DFT (r2SCAN) gives triclinic Nb$_{16}$InBi$_{15}$O$_{64}$ [P1] a formation energy from the elements of -2.30 eV atom⁻¹.
DFT (r2SCAN) gives Sc2TaC3 [Immm] a mass density of 7.11 g/cm3, an energy above the convex hull of competing phases of 74 meV atom⁻¹, a cohesive energy E$_{c}$ of 7.15 eV atom⁻¹ and a total density of states (TDOS) at E$_{F}$ of 0.36 per eV per atom.
DFT (r2SCAN) predicts that the (1 0 3) facet of tetragonal Ni$_{2}$O$_{5}$P [I4$_{1}$/amd] has a surface energy σ of 1.29 J/m².
r²SCAN+rVV10 predicts that LaMgSi [I4/mmm] has a bulk modulus B of 59 GPa.
r²SCAN+U gives triclinic VMnBiO$_{5}$ [P$\bar{1}$] a formation energy from the elements of -2.08 eV atom⁻¹.
r²SCAN+rVV10 predicts that trigonal UCr$_{2}$O$_{6}$ [P$\bar{3}$1m] has a bulk modulus B of 225 GPa.
r²SCANh predicts that rhombohedral Bi$_{2}$TeS$_{2}$ [R3m] has a calculated minimum direct energy gap of 1.54 eV, a calculated fundamental gap including spin–orbit effects of 0.68 eV, a mass density of 6.77 g/cm3 and an energy above the convex hull of competing phases of 23 meV atom⁻¹.
r²SCANh gives monoclinic TiMgLa$_{2}$O$_{6}$ [P2$_{1}$/c] a formation energy from the elements of -3.60 eV atom⁻¹.
DFT (LDA) gives orthorhombic Hf$_{3}$BN$_{2}$ [Immm] a bulk modulus B of 258 GPa.
DFT (r2SCAN) gives the (11$\bar{2}$6) facet of rhombohedral Ti$_{3}$N$_{2}$ [R$\bar{3}$c] a work function of 3.20 eV.
DFT (r2SCAN) gives tetragonal Ni$_{4}$MgAs$_{2}$ [P4$_{2}$/mnm] a cell volume per atom of 13.3 Å^3/atom.
r²SCAN+U gives a Cu interstitial defect in CeMn2Ge4O12 [P4/nbm, tetragonal] a ΔV on adding one Cu atom of 5.7 Å^3 and a change in total cell magnetisation on addition of one copper atom of 0.51 μB.
DFT (r2SCAN) predicts that NaNd3GeS7 [P63] (remark: no self-trapped carrier was found) has a self-trapping energy of the hole polaron of 0.00 eV.
r²SCAN+rVV10 gives tetragonal NiTlS [P4/nmm] (remark: the magnetic order is undecided) a magnetic moment of 0.13 μB per atom.
r²SCAN+rVV10 predicts that tetragonal InZn$_{2}$CuSe$_{4}$ [I$\bar{4}$2m] has an elongation ratio of the Wulff shape of 1.03, a flatness of the Wulff construction of 1, a Wulff area ratio A$_{hkl}$/A$_{total}$ for the dominant form of 56 %, an average surface energy of the equilibrium crystal shape of 0.58 J/m², an energy of formation for a particle 5 nanometres in size of -0.568 eV atom⁻¹ and a sphericity of the Wulff shape of 0.924.
DFT (r2SCAN) predicts that cubic Ag$_{32}$VSc$_{31}$ [Im$\bar{3}$m] has a maximum magnetic moment on an individual atom of 2.81 μB, a spontaneous magnetization of 0.03 T, a spin polarization ratio at the Fermi energy (absolute value) of 0.00 % and a min(E$_{non}$-FM) − E$_{FM}$ of 9 meV per magnetic atom.
hybrid DFT (HSE06) predicts that tetragonal ZnHgGeS$_{4}$ [I$\bar{4}$] has a calculated minimum direct energy gap of 2.42 eV and a calculated fundamental gap including spin–orbit effects of 2.39 eV.
r²SCAN+rVV10 gives tetragonal Cd$_{2}$SeS [P$\bar{4}$m2] a bulk modulus B of 58 GPa.
DFT (r2SCAN) gives a neutral vacant O site in monoclinic Cu$_{2}$YO$_{4}$ [C2/c] (O-rich) an energy of formation of 2.58 eV.
r²SCAN+rVV10 gives the (1 1 0) facet of tetragonal Sn$_{2}$InAs [I$\bar{4}$2d] a surface energy σ of 0.65 J/m².
In experiments on InTlS2 (P63/mmc), the volume is 23.43 Å³/atom (diffraction). DFT (r2SCAN) predicts that InTlS$_{2}$-III has a cell volume per atom of 24.2 Å^3/atom.
r²SCAN+rVV10 predicts that hexagonal Sn$_{3}$Dy$_{10}$Sb$_{3}$ [P$\bar{6}$2m] has a formation energy from the elements of -1.00 eV atom⁻¹.
r²SCAN, of the electrons alone, at long wavelengths gives monoclinic CaTe$_{2}$O$_{5}$ [P2$_{1}$/c] a linear birefringence of 0.167 and a n of 1.883.
r²SCAN+U gives triclinic Ti$_{2}$ZrO$_{6}$ [P1] a bulk modulus B of 180 GPa.